DFT results

Crystal & Space group & System & Functional & Theoretical VBM–CBM gap [eV] & expt. \\
\hline
TaVC2 & P3m1 & on the lattice of TaSiC2 & DFT-LDA & 0.00 & - \\
GaBPSb & P3m1, trigonal & +3% (0001) biaxial strain & WC & 0.37 & - \\
Sr2NH & R-3m, rhombohedral & +1.2% [11-20] uniaxial strain & vdW-DF-cx & 1.84 & - \\
AlGaInP3 & P3m1, trigonal & - & GGA-PBEsol & 1.08 & - \\
A15 AuV3 & - & - & r²SCAN & 0.00 & band gap = 0 eV (A15, a metal, no gap) \\
B2NP & I-42d, tetragonal & +1.5% biaxial (110) strain at constant perpendicular cell length & HSE06@PBE & 3.32 & - \\
TlLiO2 & I41/amd, tetragonal & - & WC & 0.38 & - \\
InAgCs2Cl6 double perovskite & - & - & GGA-PBEsol & 0.79 & - \\
cubic BiK3 & - & - & GGA-PBEsol & 0.25 & - \\
AuAlGa & F-43m & 1 + 1 superlattice & GGA-PBEsol & 0.00 & - \\
RuWTa2 & P4/mmm, tetragonal & - & GGA-PBE & 0.00 & - \\
InGa3Sb4 & P-4m2 & - & GGA-PBEsol & 0.00 & Ga0.75In0.25Sb (alloy, F-43m): band gap = 0.5 eV (polycrystal, 300 K, electrical and optical) \\
cubic BAs & F-43m & +3% biaxial strain in the (001) plane & HSE & 1.25 & unstrained BAs (cubic (zinc blende), F-43m): band gap = 1.82 eV (single crystal, 300 K, UV-visible absorption) \\
Mg3ScB8 & P6/mmm & - & GGA-PBEsol & 0.00 & - \\
ordered Ga0.5Al0.5N & R3m, rhombohedral & pressurized to 3 GPa & GW (G0W0 from PBEsol) & 4.24 & - \\
Mg2BaSb2 & P-3m1, trigonal & pressurized to 4.5 GPa & HSE06@PBE & 1.24 & - \\
Ge-I & - & +1.5% biaxial (001) strain at constant perpendicular cell length & LAK & 0.00 & - \\
CdCl2 & Pnnm, orthorhombic & - & GLLB-SC & 4.78 & CdCl2 (phase not stated): band gap = 6.7 eV (35 K, approximate, onset of interband transition above exciton peak, reflectance) \\
3R-CuLaO2 & - & - & HSE & 3.95 & - \\
alpha2-AlTi3 & - & - & r²SCAN & 0.00 & band gap = 0 eV (metallic, no gap) \\
AuAgLi2 & Fm-3m & - & DFT-LDA & 0.00 & - \\
BaS & Fm-3m, cubic & at the lattice parameters of PbS & GLLB-SC & 2.99 & unstrained BaS (rock salt, Fm-3m): band gap = 3.78 eV (indirect) \\
NaAu2Sb & Fm-3m & - & HSEsol & 0.00 & - \\
Mg3NF3 & Pm-3m, cubic & +1.2% (111) biaxial strain & HSE06@PBE & 5.05 & - \\